First-principles data

r2SCAN meta-GGA run on orthorhombic MnCoPtNi [Pmmm], +3% biaxial strain in the (001) plane finished: total magnetic moment per atom = 1.72 μ_B/atom
DFT (PBE) run on cubic BaSrFeBiSe6 [F-43m], at 1.5 GPa finished: total magnetic moment per atom = 0.29 μ_B/atom
DFT (PBEsol) run on orthorhombic Co3Ag3Sn2 [Pmm2] finished: total magnetic moment per atom = 0.51 μ_B/atom
SCAN run on tetragonal La2MnAlO6 [P4/mmm] finished: total magnetic moment per atom = 0.40 μ_B/atom
r2SCAN meta-GGA run on WCrO4 [P-421m], +3% biaxial strain in the (110) plane finished: total magnetic moment per atom = 0.00 μ_B/atom
AM05 run on cubic CrCo2Si [Fm-3m] finished: total magnetic moment per atom = 1.00 μ_B/atom
DFT (PBE) run on orthorhombic RhCoCuNi [Pmm2], Pmm2 order with 50% unlike pairs finished: total magnetic moment per atom = 0.83 μ_B/atom
DFT-LDA run on MnAs [Pnma], -1.5% biaxial strain in the (001) plane, other dimensions held finished: total magnetic moment per atom = 0.81 μ_B/atom; vs experiment: unstrained MnAs (hexagonal NiAs-type, P63/mmc): saturation moment per atom 1.7 μB (single crystal, 0 K, magnetization)
WC run on tetragonal Mn3IrN [P-4m2] finished: total magnetic moment per atom = 0.00 μ_B/atom
r2SCAN meta-GGA run on manganese aluminum boride MAB phase finished: total magnetic moment per atom = 0.18 μ_B/atom
DFT (PBEsol) run on cubic GdB6 (gadolinium hexaboride) [Pm-3m], at 2.5 GPa finished: total magnetic moment per atom = 0.97 μ_B/atom
DFT (PBEsol) run on orthorhombic HfVTi2O8 [Pmm2] finished: total magnetic moment per atom = 0.08 μ_B/atom
DFT-LDA run on tetragonal Mn6RuPtC2 [P4/mmm], on the lattice of Mn6RuPtN2 finished: total magnetic moment per atom = 0.00 μ_B/atom
DFT-LDA run on Sc5CoSb3 [P63/mcm] finished: total magnetic moment per atom = 0.00 μ_B/atom
WC run on tetragonal Sr2RuSnO6 [I4/m] finished: total magnetic moment per atom = 0.20 μ_B/atom
WC run on FeCoB2 [Pmc21], -3.6% biaxial strain in the (001) plane finished: total magnetic moment per atom = 0.28 μ_B/atom
DFT (PBE) run on AlV3O6 [R3], +2.4% uniaxial strain along [0001], other dimensions held finished: total magnetic moment per atom = 0.60 μ_B/atom
DFT (PBE) run on rhombohedral RuCo [R-3m] (remark: not the ground state) finished: total magnetic moment per atom = 0.55 μ_B/atom
r2SCAN meta-GGA run on triclinic Ca2Mn2Ni5F18 [P-1] finished: total magnetic moment per atom = 0.15 μ_B/atom
WC run on PtFe3 [R-3m] finished: total magnetic moment per atom = 2.06 μ_B/atom; vs experiment: PtFe3 (Cu3Au (L1_2) type, ordered, Pm-3m): saturation moment per atom 2.2 μB (extrapolated to 0 K, magnetization)
DFT (PBE) run on tetragonal Y5Rh11Co4C4 [P4/mmm] finished: total magnetic moment per atom = 0.00 μ_B/atom
LAK run on monoclinic Fe4Ir2PtNi [C2/m] finished: total magnetic moment per atom = 1.87 μ_B/atom
r2SCAN meta-GGA run on rhombohedral Ba3CrMnO6 [R-3c] finished: total magnetic moment per atom = 0.64 μ_B/atom
DFT (PBE) run on Co3PtNi3 [R3m] finished: total magnetic moment per atom = 1.02 μ_B/atom